Computed values

LDA gives tetragonal SrLi2GeS4 in I-42m, No. 121 (+1.6% biaxial strain in the (001) plane) a theoretical lowest direct band-gap energy E_dir of 1.910 eV. As measured, unstrained SrLi2GeS4 (I-42m) has a band gap of 3.75 eV (powder, optical absorption edge). GW (G0W0 from PBE) gives tetragonal Ca2K2AsP in P4mm, No. 99 a theoretical lowest direct band-gap energy E_dir of 2.133 eV.